DFT results

Task: estimate the PET-OMat-S+D3(BJ) (machine-learned potential) result for 4H-silicon carbide.
Answer: mean atomic volume 10 Å³/atom
In experiments on SiC (R3m), the volume is 10.33 Å³/atom (diffraction).

Q: What does PBEsol give for Ni2AgCuAl2 in Amm2, #38 ((001) in-plane biaxial strain of +1.2%)?
A: The mean atomic volume is 15 Å³/atom.

Q: What does PBE give for Nb3Sb in Pm-3n (-3.6% biaxial strain in the (001) plane)?
A: The mean atomic volume is 18 Å³/atom.
In the lab, unstrained Nb3Sb (Pm-3n) shows a volume of 18.19 Å³/atom (diffraction).

Task: estimate the PET-OMAD-S (machine-learned potential) result for RuCu in R-3m, #166.
Answer: mean atomic volume 13 Å³/atom

Q: What does EAM (force field) give for Fe2Co2Pd3 in I4mm, #107?
A: The mean atomic volume is 13 Å³/atom.

Q: What does PBEsol give for Fe6CoNi in Amm2 (-0.5% biaxial strain in the (001) plane)?
A: The mean atomic volume is 11 Å³/atom.

Task: estimate the PBE result for zincblende tin carbide.
Answer: mean atomic volume 16 Å³/atom

Task: estimate the LDA result for GeBi2In2Te7 in P-3m1.
Answer: mean atomic volume 30 Å³/atom

Q: What does PET-OMAD-S (machine-learned potential) give for YSc2In2N5 in R-3m, #166 ((0001) in-plane biaxial strain of -0.8%)?
A: The mean atomic volume is 12 Å³/atom.

Q: What does PBEsol give for TaNbN2 in Pc, #7?
A: The mean atomic volume is 11 Å³/atom.

Q: What does PBE give for In2Ga2SeTe3 in Fmm2, #42 ((100) in-plane biaxial strain of -3%)?
A: The mean atomic volume is 29 Å³/atom.

Task: estimate the PET-OMat-S+D3(BJ) (machine-learned potential) result for Y3InN4 in R-3m.
Answer: mean atomic volume 14 Å³/atom

Q: What does SevenNet-l3i5 (machine-learned potential) give for Sc2CoSiN4 in P-6m2, #187?
A: The mean atomic volume is 11 Å³/atom.

Task: estimate the MACE-MPA-0 (machine-learned potential) result for BiRuO3 in R3c (+1% biaxial strain in the (0001) plane).
Answer: mean atomic volume 13 Å³/atom

Task: estimate the r2SCAN result for Lu2GaP3 in P-6m2, #187.
Answer: mean atomic volume 20 Å³/atom

Task: estimate the PET-OMat-S (machine-learned potential) result for MnCdTe2 in R3m, #160 (remark: not the ground state).
Answer: mean atomic volume 34 Å³/atom

Q: What does PBE give for Mn3SnN in R-3m, #166 (external pressure of 16 GPa)?
A: The mean atomic volume is 11 Å³/atom.

Task: estimate the PET-MAD-S 1.6 (machine-learned potential) result for K2Au3 in Immm (+1.2% biaxial strain in the (001) plane).
Answer: mean atomic volume 28 Å³/atom
As measured, unstrained K2Au3 (Immm) has a volume of 27.04 Å³/atom (diffraction).

Task: estimate the MACE-MPA-0+D3(BJ) (machine-learned potential) result for MoSSe in P-6m2, #187 ((0001) in-plane biaxial strain of -0.8%).
Answer: mean atomic volume 19 Å³/atom

Task: estimate the PET-OMAD-S (machine-learned potential) result for Ta3Si5 in P4/mmm.
Answer: mean atomic volume 15 Å³/atom

Task: estimate the r2SCAN result for cadmium pyrophosphate in C2/m, #12 (external pressure of 3 GPa).
Answer: mean atomic volume 12 Å³/atom
Experiment gives Cd2P2O7 (P-1) at ambient pressure a volume of 12.12 Å³/atom (292 K, diffraction).

Q: What does PET-OMat-S (machine-learned potential) give for Sc2Ni2SnTe in R3m?
A: The mean atomic volume is 19 Å³/atom.

Q: What does PBE give for WSiC2 in P63mc?
A: The mean atomic volume is 12 Å³/atom.

Task: estimate the PBE result for Ba2SnTiO6 in Fm-3m, #225 (external pressure of 3 GPa).
Answer: mean atomic volume 14 Å³/atom

Task: estimate the MACE-MPA-0 (machine-learned potential) result for MgFeO2 in Pmmm, #47 (remark: doubtful).
Answer: mean atomic volume 11 Å³/atom

Q: What does PBE give for RuGe in Pm-3m, #221 (uniaxial [001] strain of -1.2%)?
A: The mean atomic volume is 14 Å³/atom.

Q: What does PBE give for anatase titanium dioxide in I4_1/amd, #141 (external pressure of 2 GPa)?
A: The mean atomic volume is 12 Å³/atom.
As measured, TiO2 (I41/amd) at ambient pressure has a volume of 11.17 Å³/atom (diffraction).

Q: What does PBE give for Lu2Zn17 in R-3m?
A: The mean atomic volume is 16 Å³/atom.
When it is measured, the volume is 15.85 Å³/atom (diffraction).

Task: estimate the LDA result for zinc-blende InAs in F-43m.
Answer: mean atomic volume 27 Å³/atom
When it is measured, the volume is 27.79 Å³/atom (diffraction).

Q: What does PBEsol give for PbAl2B2O7 in R32, #155?
A: The mean atomic volume is 14 Å³/atom.

Task: estimate the LDA result for CsCl-type ScMg.
Answer: mean atomic volume 22 Å³/atom

Q: What does GFN1-xTB (tight binding) give for tungsten disulfide in R-3m, #166?
A: The mean atomic volume is 16 Å³/atom.
As measured, WS2 (R3m) has a volume of 17.74 Å³/atom (diffraction).